Crystal; Space group; Case; Functional; Remark; Result; experiment
MoSTe; P3̄m1; -; PBE; doubtful: the gap is so narrow that the bands may be crossed or inverted; theoretical minimum direct band gap 1.323 eV; -
tetragonal WO₃; P4/nmm; under biaxial strain of -3% in the (001) plane, other dimensions fixed; LDA; doubtful; effective mass of electrons 0.24 m_0; unstrained WO3 (P21/c): electron mass 0.9 m_e (298 K, approximate value)
normal spinel Mg₂SnO₄; Fd3̄m; P = 10 GPa; PET-OMAD-S+D3(BJ) (machine-learned potential); -; mean atomic volume 10 Å³/atom; -
InGaPSb; P3m1; cell parameters taken from InGaAsSb; PET-OMat-S (machine-learned potential); -; lowest zone-centre optic mode frequency (negative when imaginary) 46.97 cm^-1; -
MoN; P63/mmc; +2% biaxial strain in the (0001) plane; LDA; -; "density of electronic states g(E) within roughly 0.2 eV on either side of the Fermi level 0.391 states/eV per atom; E_strain 17.49 meV/atom; mean in-plane stress (negative in compression) 14.00 GPa"; -
rock-salt LiI; -; -; PBE+D3(BJ); -; bulk modulus K 25 GPa; bulk modulus 17.27 GPa (rocksalt, 298 K, isothermal, from compiled elastic constants)
PbSnTe2; P4/mmm; +1.5% uniaxial strain along [100]; PET-MAD-S 1.6 (machine-learned potential); without LO-TO splitting; ω_max(Γ) 68 cm^-1; unstrained Pb0.5Sn0.5Te (alloy, cubic rocksalt, Fm-3m): highest zone-centre phonon 41.13 cm⁻¹ (300 K, inelastic neutron scattering)
Sn₂GeSi₃N₈; Pm; biaxially strained by -3% in the (010) plane; LDA; doubtful; direction-averaged hole mass mh (harmonic mean) 2.058 m_0; -
TaNb₃P₄; C2; +2.25% [100] uniaxial strain, lateral dimensions fixed; PBEsol; -; theoretical band gap 0.0 eV; -
wurtzite CuCl; P6₃mc; biaxially strained by +0.5% in the (0001) plane; PBE; -; lowest zone-centre optic mode frequency (negative when imaginary) 34.71 cm^-1; -
CrMoO6; -; sheet, +0.5% biaxial strain in its plane; LDA+U; doubtful; electron affinity (EA) 7.7 eV; -
Te; C2/m; -; revPBE; -; mean atomic volume 34 Å³/atom; Te (P3221): volume 33.77 Å³/atom (diffraction)
Zn₂SnSiO₆; R3; under biaxial strain of +2.4% in the (0001) plane, other dimensions fixed; PBEsol; -; theoretical minimum direct band gap 2.042 eV; -
Y₂O₃; R3m; P = 2 GPa; PBEsol; -; H − H(R3̄c) 93.70 meV/atom; -
Cd₃HgSe₂Te₂; P3m1; -; SevenNet-l3i5+D3(BJ) (machine-learned potential); -; bulk modulus K 42 GPa; -
La₃Al; Pm3̄m; -; LDA; -; bulk modulus K 45 GPa; -
HfTaSe₄; P2/m; -; LAK; doubtful: it includes the strain energy of another functional's geometry; formation energy per atom -1.1 eV atom⁻¹; -
YN; Fm-3m; on the lattice of LuN; r2SCAN; -; theoretical band gap 0.4 eV; unstrained YN (Fm-3m): band gap 1.5 eV
GaAlN₂; P3m1; -; PBEsol+SOC; -; theoretical minimum direct band gap 2.720 eV; -
ZrHf₃O₈; P4̄m2; -; PBEsol; doubtful; direction-averaged hole mass mh (harmonic mean) 2.071 m_0; -
Cd₅SSe₂Te₂; R3m; biaxially strained by -3% in the (0001) plane; PET-OMat-S (machine-learned potential); -; mean atomic volume 30 Å³/atom; -
CdMgSSe; P3m1; under biaxial strain of +1.5% in the (0001) plane, other dimensions fixed; PBE; without LO-TO splitting; ω_max(Γ) 308 cm^-1; -
WMoN₂; Pmma; -; PBEsol; doubtful: the cells may differ in a second way, such as a distortion that only some of them made, so their differences needn't come from the stated change; "density of electronic states g(E) within roughly 0.4 eV on either side of the Fermi level 0.445 states/eV per atom; energy difference ΔE with respect to the Cm ordered configuration 6.837 meV/atom"; -
TaSn2S3Se3; P3m1; at 0.5 GPa; PBE; -; density of electronic states g(E) within roughly 0.2 eV on either side of the Fermi level 0.249 states/eV per atom; -
CdZn5S3Se3; P3m1; -; PBEsol; -; theoretical minimum direct band gap 1.007 eV; -
WSn3O8; Pmmm; +0.5% biaxial strain in the (100) plane; PBEsol; -; mean atomic volume 12 Å³/atom; -
Gd₃Ag₄Pb₄; C2/m; -; PBE+U; -; "unit-cell parameter a 17.33 Å; lattice constant b 4.688 Å; c-axis length 7.516 Å; conventional-cell β 113.2 deg"; -
In₃Ga₃S₂Se₄; Cm; uniaxially strained by -1% along [100]; r2SCAN+D3(BJ); -; "unit-cell parameter a 16.50 Å; lattice constant b 3.817 Å; c-axis length 12.00 Å; ρ 4.980 g cm⁻³; mean nearest-neighbour distance 2.472 Å; smallest first-neighbour distance of selenium 2.432 Å"; -
Cr₃Nb₃C₄; P3̄m1; P = 5 GPa; PBEsol; -; mean atomic volume 11 Å³/atom; -
rock-salt LiBr; Fm-3m; -; PBEsol; -; ε(0) 12; static permittivity 13.33
Y₂Ga₂AlInN₆; P1; P1 configuration, 57% heteroatomic pairs; r2SCAN+D3(BJ)-ATM; -; energy relative to the P1 ordering with 71% unlike pairs 0.467 meV/atom; -
ZnGeAs₂; R3m; -; PBE+rVV10L; -; mean atomic volume 23 Å³/atom; ZnGeAs2 (I-42d): volume 22.40 Å³/atom (diffraction)